Simulation summary

monoclinic Al2InNAs2 (Cm, monoclinic), at 8 GPa; r²SCAN; DOS within ~0.2 eV of EF: 0.047 states/eV per atom
Ba2IrZnN (P4/mmm), +1% uniaxial strain along [110]; rev-vdW-DF2; DOS within ~0.2 eV of EF: 0.487 states/eV per atom; strain energy Es: 0.233 meV/atom; σ_uniaxial (tensile > 0): 0.299 GPa
monoclinic Na2LaBiSe4 (sodium lanthanum bismuth selenide) (P2/m, monoclinic); GGA-PBEsol (remark: doubtful); electron effective mass: 0.25 m₀
trigonal Ti2Ge3C5 (P3m1, trigonal); GGA-PBEsol; min. optical phonon freq. at Γ (imag. as negative): 84.73 1/cm; ε∞ (isotropic average): 12.16; direction-averaged lattice contribution to the thermal conductivity at 300 K: 80.05 W/mK; lattice contribution to the thermal conductivity normal to the c axis at 300 K: 101.4 W/mK; average κL at 300 K (isotopically pure): 125.3 W/mK; directionally averaged long-wavelength refractive index: 3.486
CuYSn (P63mc); r²SCAN; min. optical phonon freq. at Γ (imag. as negative): 101.2 1/cm
EuGe2-type barium disilicide; MS2; atomic volume: 25.3 Å3/atom; vs measured: volume 25.20 Å³/atom (diffraction)
hexagonal intermetallic CdAgZn (P-6m2, hexagonal); HSE06; calculated bandgap energy: 0.00 eV
AlZn3P2 (C2/m); GGA-PBEsol; crystal density: 5.002 g cm⁻³; average nearest-neighbor distance: 2.496 Å; unit-cell parameter a: 22.32 Å; length of lattice vector b: 3.161 Å; c: 5.539 Å; ∠(a, c) of the conventional cell: 104.4 degrees
Sc2SbTe (P4/mmm); WC; DOS within ~0.2 eV of EF: 0.516 states/eV per atom; mean Fermi speed: 5.180 10⁵ m/s
B20 RuGe (P2_13, cubic), under biaxial strain of +0.75% in the (111) plane; GGA-PBEsol (remark: without LO-TO splitting); ω_max(Γ): 300 1/cm
SrBaAl2 (Amm2); LDA; DOS within ~0.2 eV of EF: 1.157 states/eV per atom; mean Fermi speed: 2.408 10⁵ m/s
rhombohedral V2Mn3Si (vanadium manganese silicide) (R-3m, rhombohedral); SevenNet-l3i5 (machine-learned potential); ΔEf: -0.38 eV per atom
orthorhombic In3Ga2AlN6 (indium gallium aluminum nitride) (Pmm2, orthorhombic); PET-OMat-S (machine-learned potential); atomic volume: 13.6 Å3/atom
Ca4SiGeO8 (F222); MACE-MPA-0 (machine-learned potential); ΔEf: -2.96 eV per atom
c-Zr3N4 (I-43d), +1% biaxial strain in the (110) plane; AM05; atomic volume: 10.9 Å3/atom; vs measured: unstrained Zr3N4 (I-43d): volume 10.94 Å³/atom (diffraction)
Zn2Ga2O5 (R3m), +3% biaxial strain in the (10-10) plane, other dimensions held; r2SCAN+D4; strain energy Es: 23.06 meV/atom; average of the two in-plane principal stresses (tension taken as positive): 10.65 GPa
orthorhombic intermetallic TaZn2 (Immm, orthorhombic), lattice fixed to that of TaPd2; HSE06; DOS within ~0.2 eV of EF: 0.732 states/eV per atom; mean Fermi speed: 3.770 10⁵ m/s
monoclinic intermetallic V3Ru2Ir (C2/m, monoclinic); HSE06; atomic volume: 13.4 Å3/atom
trigonal Hg3Pb3S4Se2 (P3m1, trigonal); HSE06; calculated minimum direct band gap: 0.816 eV; harmonic mean of the directional hole effective masses: 0.268 m₀
cubic intermetallic LiMgIrSn (F-43m, cubic); r²SCAN; total EPC strength λ: 0.404; electronic MFP λe (T = 300 K): 10.18 nm
tetragonal SnSi7 (tin silicide) (P-4m2, tetragonal), under biaxial strain of -1% in the (001) plane; r²SCAN; strain perpendicular to the (001) plane: 0.752 %
Ta2W2Cu (I4/mmm); HISS; atomic volume: 15.9 Å3/atom
NiAs-type barium monoxide (P6_3/mmc, hexagonal); PET-OMat-S+D3(BJ) (machine-learned potential); atomic volume: 20.9 Å3/atom
hexagonal Sc2Ni2Te (scandium nickel telluride) (P-6m2, hexagonal), lattice fixed to that of Y2Ni2Te; LDA+U+SOC; DOS within ~0.2 eV of EF: 1.305 states/eV per atom; highest spin magnetic moment among all atomic sites: 0.082 μ_B; maximum absolute m_orb over all atomic sites: 0.011 μ_B